Computed values

Calculations on tetragonal TiRh with revPBE yield a net magnetic moment of 0.00 μB per atom.

Experimentally, Hg2SO4 (P2/c) has a volume of 16.59 Å³/atom (295 K, diffraction). Calculations on Hg2SO4 (P2/c) with HSE06 hybrid DFT yield a volume of 17.7 Å³ per atom.